DFT-PBE run on (11-20) CaHfNP surface (space group R3m), 7.0 Å film finished: calculated band gap = 0.92 eV
DFT-HSE06 run on (11-20) BrSbSn2 surface (space group P-6m2), 8.5 Å film finished: calculated band gap = 0.00 eV
RPBE run on aluminum monoxycarbide (Al2CO) (space group R3m) finished: calculated band gap = 0.00 eV
DFT (LDA) run on AlN4Sc2Y (space group P1) finished: calculated band gap = 0.37 eV
HSE03 run on Si2CGe (space group I-42d), (110) surface, 5.3 Å film finished: calculated band gap = 0.00 eV
r²SCAN+rVV10 run on CdMgO4Zn2 (space group Amm2) finished: calculated band gap = 1.09 eV
DFT-HSE06 run on Ge2HfSi3N8 (space group Pm) finished: calculated band gap = 3.89 eV
rSCAN run on NaTaO3 (space group R3c) finished: calculated band gap = 3.12 eV; vs lab value: NaTaO3 (perovskite, Pnma): band gap = 4.0 eV (approximate)
DFT-r2SCAN run on gold (Au), thin film exposing the (111) face, about 13 Å thick, with W for the outermost Au finished: calculated band gap = 0.00 eV
r²SCAN+rVV10 run on (1 1 0) CoGeNiSi surface (space group Pmm2), 6.7 Å film finished: calculated band gap = 0.00 eV
HSE06@PBE run on (1 1 0) zinc blende gallium nitride surface (space group F-43m), 7.9 Å film finished: calculated band gap = 2.76 eV; vs lab value: bulk GaN (zincblende, F-43m): band gap = 3.3 eV (0 K, direct)
rev-vdW-DF2 run on 1T-platinum disulfide, free-standing 2D crystal, 2 layers finished: calculated band gap = 0.85 eV; vs lab value: PtS2 (1T layered, P-3m1): band gap = 1.03 eV (few layers, film, 3.8 nm, 77 K, STS)
revPBE run on O7STi3Zr (space group Cm) finished: calculated band gap = 1.79 eV
DFT (LDA) run on BrClN2Ti2 (space group Pmm2) finished: calculated band gap = 0.52 eV
DFT-PBE run on AuCuIn (space group Cmcm), (001) surface, 11.3 Å film finished: calculated band gap = 0.00 eV
PBE0@PBE run on CdI4Mg (space group C2/m), free-standing 2D crystal, 2 layers finished: calculated band gap = 3.96 eV